Task: estimate the HSEsol result for rhombohedral Na₃Cu₃P₂ (R3̄m).
Answer: theoretical electronic band gap 1.0 eV

Q: What does HSE06, on the structure from r²SCAN+rVV10, of the electrons alone, at long wavelengths give for Na3Al5P6 (P31m)?
A: The HSE06 refractive index is 2.550 and the Δn (HSE06) is 0.300.

Task: estimate the PBE result for AgCuB2S4 (I-4).
Answer: mass density 4.34 g/cm3 and E_coh 4.11 eV atom⁻¹

Q: What does r²SCAN give for Li3CuInSn2 (R3m)?
A: The magnetization M is 0.0 μB/atom.

Task: estimate the r²SCAN+rVV10 result for LiGaI3 (P-31m).
Answer: theoretical electronic band gap 2.2 eV

Task: estimate the r²SCAN result for monoclinic RbMn₃TiO₈ (Cm).
Answer: magnetization M 0.3 μB/atom

Task: estimate the r²SCAN result for orthorhombic Hf₃BeN (Cmcm).
Answer: average volume per atom 15 Å³ per atom

Q: What does r²SCAN+U give for monoclinic Ca₂MnCrO₆ (C2/m)?
A: The average volume per atom is 10 Å³ per atom.

Q: What does r²SCAN give for Na5Sn6 (P1)?
A: The mass density is 4.03 g/cm3, the energy above the lowest-energy combination of other phases is 81 meV atom⁻¹, the E_coh is 2.43 eV atom⁻¹ and the electronic density of states at the Fermi level N(EF) is 0.40 per eV per atom.

Task: estimate the r²SCAN+U+rVV10 result for trigonal MnNbBr₆ (P3̄1m).
Answer: mass density 4.41 g/cm3

Q: What does r²SCAN give for hexagonal Ta₂V₃Ge (P6₃/mmc)?
A: The average volume per atom is 15 Å³ per atom.

Task: estimate the PBE result for rhombohedral LuIr₂Si (R3̄m).
Answer: heat of formation -1.0 eV atom⁻¹

Task: estimate the HSE06 result for tetragonal SrPdO₂ (P4/mmm).
Answer: theoretical electronic band gap 0.4 eV

Task: estimate the r²SCAN+U result for rhombohedral K₂FeIO₆ (R3̄m).
Answer: maximum atomic magnetic moment μ_max 4.04 μB and FM stabilisation energy against the most favourable competing order -23.6 meV per magnetic atom

Q: What does r²SCAN+rVV10 give for orthorhombic LiAg₃O₂ (Ibam)?
A: The average volume per atom is 14 Å³ per atom.
Measurements on it find a volume of 14.10 Å³/atom (diffraction).

Q: What does optB86b-vdW give for orthorhombic TlInI₂ (Amm2)?
A: The magnetization M is 0.0 μB/atom.

Q: What does r²SCAN give for cubic Lu₄RhCd (F4̄3m)?
A: The magnetization M is 0.0 μB/atom.

Task: estimate the PBE result for rhombohedral LaUO₄ (R3̄m).
Answer: maximum atomic magnetic moment μ_max 0.88 μB, magnetic polarization J 0.14 T, magnitude of the spin polarisation P at the Fermi energy 100 % and FM stabilisation energy against the most favourable competing order 0.0 meV per magnetic atom

Task: estimate the r²SCAN result for EuIr2Si2 (I4/mmm).
Answer: average volume per atom 17 Å³ per atom
In experiments on EuIr2Si2 (I4/mmm), the volume is 16.78 Å³/atom (diffraction).

Task: estimate the HSEsol result for Ag2SnTe2 (R-3m).
Answer: theoretical minimum vertical gap between the valence and conduction bands 1.25 eV, mass density 7.19 g/cm3 and energy above the lowest-energy combination of other phases 33 meV atom⁻¹

Q: What does r²SCAN+rVV10 give for Cs2AgMoCl6 (Fm-3m)?
A: The theoretical electronic band gap is 1.7 eV.

Task: estimate the r²SCAN+U+rVV10 result for MnRe2O8 (C2/m).
Answer: average volume per atom 15 Å³ per atom

Q: What does r²SCAN+rVV10 give for trigonal Li₂Mo₂N₃S (P3m1)?
A: The mass density is 5.43 g/cm3, the energy above the lowest-energy combination of other phases is 106 meV atom⁻¹, the E_coh is 4.92 eV atom⁻¹ and the electronic density of states at the Fermi level N(EF) is 0.25 per eV per atom.

Q: What does r²SCANh give for chalcopyrite CuGaSe2 (I-42d)?
A: The heat of formation is -0.6 eV atom⁻¹.
As measured, it has a formation enthalpy of -316.6 kJ/mol.